Benchmark for C12H32N2O20P4Sn6 (P-1)

### Volume
| source | value | notes |
|---|---|---|
| r²SCAN+rVV10 | 10.25 Å³/atom | calculated |
| lab | 10.49 Å³/atom | 110 K, diffraction |